Computed values

We ran PBE on AgSiF6 in P-1, triclinic and found that its density of states within about 0.2 eV of the Fermi energy is 0.667 states/eV per atom.
When VHfSiN in R3m, rhombohedral (same cell size and shape as TiHfSiN) is calculated with PBEsol, the density of states within about 0.2 eV of the Fermi energy is 0.832 states/eV per atom and the average Fermi velocity is 3.145 10⁵ m/s.
We ran LDA on Ni3Pt in Pm-3m (on the lattice of Ni3Fe) and found that its density of states within about 0.2 eV of the Fermi energy is 1.640 states/eV per atom, its electron spin polarization in an energy window around E_F is -46.06 % and its largest atomic spin magnetic moment is 0.507 μ_B.
We ran LDA on Mo3N2 in R3m, rhombohedral and found that its density of states within about 0.2 eV of the Fermi energy is 0.544 states/eV per atom.
When NbTa5IrPt in Pmm2, orthorhombic is calculated with PBE, the density of states within about 0.2 eV of the Fermi energy is 0.732 states/eV per atom.
We ran WC on Zr4C3N in R-3m, rhombohedral (same cell size and shape as Ti4C3N) and found that its density of states within about 0.2 eV of the Fermi energy is 0.161 states/eV per atom.
We ran PBE on Ta2Co in I4/mcm, tetragonal (+2% isotropic strain within the (001) plane) and found that its density of states within about 0.2 eV of the Fermi energy is 0.915 states/eV per atom, its strain energy is 15.01 meV per atom and its mean biaxial stress (tension positive) is 7.406 GPa.
We ran revPBE on ZnCu2 in I4/mmm, tetragonal (+1% isotropic strain within the (001) plane) and found that its density of states within about 0.2 eV of the Fermi energy is 0.308 states/eV per atom, its average Fermi velocity is 11.07 10⁵ m/s and its mean biaxial stress (tension positive) is 0.152 GPa.
When TaSi3C4 in P3m1, trigonal is calculated with PBE, the density of states within about 0.2 eV of the Fermi energy is 0.350 states/eV per atom.
We ran PBE on an ultrathin sheet of TiSSe and found that its density of states within about 0.2 eV of the Fermi energy is 0.237 states/eV per atom.
We ran PBE on HfWTi3C5 in R3m (+3% uniaxial strain along [0001]) and found that its density of states within about 0.2 eV of the Fermi energy is 0.207 states/eV per atom.
We ran MS2 on D03 Fe3Si and found that its density of states within about 0.2 eV of the Fermi energy is 0.671 states/eV per atom, its average Fermi velocity is 1.619 10⁵ m/s, its electron spin polarization in an energy window around E_F is 74.64 % and its largest atomic spin magnetic moment is 2.425 μ_B. When it is measured, the ordered moment is 2.4 μB (for Fe).
We ran rSCAN on CsCl-type SnSb and found that its density of states within about 0.2 eV of the Fermi energy is 0.564 states/eV per atom and its average Fermi velocity is 13.22 10⁵ m/s.
We ran PBE on NiW in Pmm2, orthorhombic and found that its density of states within about 0.2 eV of the Fermi energy is 0.886 states/eV per atom.
When Hf4ZrC5 in R-3m, rhombohedral (-2% isotropic strain within the (0001) plane) is calculated with PBEsol, the density of states within about 0.2 eV of the Fermi energy is 0.145 states/eV per atom.
We ran PBEsol on GaInAsSb in C2/m (at 4 GPa) and found that its density of states within about 0.2 eV of the Fermi energy is 0.365 states/eV per atom.
When Ni4CuAl3 in P4/mmm, tetragonal is calculated with PBE, the density of states within about 0.2 eV of the Fermi energy is 0.511 states/eV per atom.
We ran PBE+SOC on Nb4VC2N3 in P-6m2, hexagonal (uniaxially strained by -2.25% along [11-20]) and found that its density of states within about 0.2 eV of the Fermi energy is 0.478 states/eV per atom.
We ran r2SCAN on InAlO3 in Pm-3m, cubic (P = 9 GPa) and found that its density of states within about 0.2 eV of the Fermi energy is 0.161 states/eV per atom.
We ran PBE on RhCuAl4 in P4/mmm (remark: doubtful: the k-mesh, or the interpolation on it, may be too coarse) and found that its density of states within about 0.2 eV of the Fermi energy is 0.470 states/eV per atom.
We ran WC on LiLaMgP2 in Pmmm, orthorhombic and found that its density of states within about 0.2 eV of the Fermi energy is 0.309 states/eV per atom.
We ran r2SCAN+SOC on Hf2Si2PBr in P4mm (on the lattice of Hf2Si2PCl) (remark: doubtful) and found that its density of states within about 0.2 eV of the Fermi energy is 0.143 states/eV per atom.
We ran vdW-DF-C09 on Ta2MnFe in P4/mmm and found that its density of states within about 0.2 eV of the Fermi energy is 0.660 states/eV per atom, its average Fermi velocity is 3.697 10⁵ m/s, its electron spin polarization in an energy window around E_F is 57.58 % and its largest atomic spin magnetic moment is 0.920 μ_B.
When Ru2PAs in Pmc21, orthorhombic is calculated with TPSS, the density of states within about 0.2 eV of the Fermi energy is 0.531 states/eV per atom.